BiSbO₂Se₂ (Cmmm, No. 65) / DFT (PBE) / heat of formation: -0.45 eV per atom
Co₂Pt₅IrSi₈ (Cm, No. 8) / MACE-MPA-0 (machine-learned potential) / heat of formation: -0.66 eV per atom
HfTaO4 (R-3m) / DFT (PBE) / heat of formation: -2.87 eV per atom
TiVO₄ (I4̄m2, No. 119) / DFT (PBEsol) / heat of formation: -2.76 eV per atom
Sc₃LaB (Pm3̄m, No. 221) / DFT (LDA) / heat of formation: -0.01 eV per atom
Mg₂Ni (I4/mcm, No. 140) / LAK (remark: doubtful: it includes the strain energy of another functional's geometry) / heat of formation: -0.07 eV per atom [experimental value: Mg2Ni (P6222): formation enthalpy -51.9 kJ/mol]
In₃Ga₃AlP₇ (R3m, No. 160) / PET-MAD-S 1.6+D3(BJ) (machine-learned potential) / heat of formation: -0.44 eV per atom
cubic RbGeBr₃ / SevenNet-0 (machine-learned potential) / heat of formation: -1.19 eV per atom
InSb₃Se₄Te₂ (R3m, No. 160) / PBE+D3(BJ) / heat of formation: -0.29 eV per atom
SmCr₂GaC (Cmcm, No. 63) / DFT (PBE) / heat of formation: -0.13 eV per atom
BaSi₂ (P6/mmm, No. 191) / DFT (r2SCAN) / heat of formation: -0.39 eV per atom [experimental value: BaSi2 (Pnma): formation enthalpy -140 kJ/mol (powder, Knudsen effusion vapour pressures)]
In4Al2P5Sb (Cm) / PBEsol+D3 (remark: doubtful: it includes the strain energy of another functional's geometry) / heat of formation: -0.23 eV per atom